Formula; Space group; System; Theory; Result; experiment
α-quartz GeO2; P3121; -; r²SCAN; "largest squared coupling factor of the longitudinal thickness mode 1.9 %; maximum longitudinal piezoelectric strain coefficient 6.5 pC/N; highest longitudinal piezoelectric stress constant 0.25 C/m2; maximum effective transverse piezoelectric coefficient e31,f 0.44 C/m2; maximum piezoelectric voltage constant g_33 116.2 mV m/N; (e31,f²/ε)_max 3.6 GPa"; -
Cs2Na2TiTe4; P42/mcm; -; r2SCAN+rVV10; "calculated density 3.91 g/cc; signed distance to the hull of all other phases (positive above) 16 meV/atom; cohesive energy 3.20 eV per atom"; -
TlPd2S3; P-3m1; -; HSE; calculated direct gap E_g^dir 1.10 eV; -
hexagonal Y2O2S; #164; temperature: 300; r²SCAN; "4ph scattering rate Γ_4ph normalised by the total rate for heat-carrying modes at room temperature (BTE with r2SCAN force constants) 3 %; r2SCAN BTE mean free path Λ_50 at 50% thermal conductivity accumulation at room temperature 57.7 nm"; -
BaRe2O8; #119; -; HSE; calculated E_g 5.6 eV; -
KW2O6; #123; -; GGA-PBEsol; "mean linear thermal expansion coefficient at room temperature (full QHA, PBEsol) 4.0 ×10⁻⁶ K⁻¹; degree of compensation of positive thermal expansion by NTE modes at room temperature, calculated with PBEsol 9 %; PBEsol thermal pressure slope ΔP_th/ΔT in the range 300–1000 K 3.50 MPa/K"; -
TaV3H4; #12; -; r²SCAN; net magnetization 0.0 μB per atom; -
InTeI; #59; -; r2SCAN+rVV10; "calculated density 5.83 g/cc; signed distance to the hull of all other phases (positive above) 67 meV/atom; cohesive energy 2.66 eV per atom"; InTeI (monoclinic, P21/c): density 5.07 g/cm³ (experimental density, not X-ray)
In2Se3; #11; temperature: 300; Boltzmann equation in PET-MAD, on a structure that the potential relaxed and DFT didn't; "Tr(κ_L)/3 at room temperature (BTE, ML interatomic potential) 1.45 W/m-K; MLIP-BTE lattice thermal conductivity κ_L in the best-conducting direction at room temperature 2.49 W/m-K; smallest principal value of the MLIP-based BTE lattice thermal conductivity tensor at room temperature 0.84 W/m-K; lattice thermal conductivity anisotropy ratio κ_max/κ_min at room temperature (BTE, machine-learned potential) 2.97; orientation-averaged phonon thermal conductivity at room temperature excluding phonon-isotope scattering (BTE with MLIP force constants) 1.46 W/m-K; average phonon linewidth-to-frequency ratio at room temperature from the Boltzmann transport equation with a machine-learned interatomic potential 3.4 %"; In2Se3 (α1, hexagonal): thermal conductivity 1.05 W/(m K) (300 K, lattice part)
LiSi8; #160; -; r²SCAN; "ω_max(Γ) without LO-TO splitting 492 1/cm; wavenumber of the softest optical phonon 98 1/cm; RMS phonon frequency 333 1/cm"; -
LaAg2In2; #139; -; r²SCAN; calculated E_g 0.0 eV; -
tetragonal YOCl; #129; -; vdW-DF3-opt2; V/N 17 Å³ per atom; volume 16.75 Å³/atom (diffraction)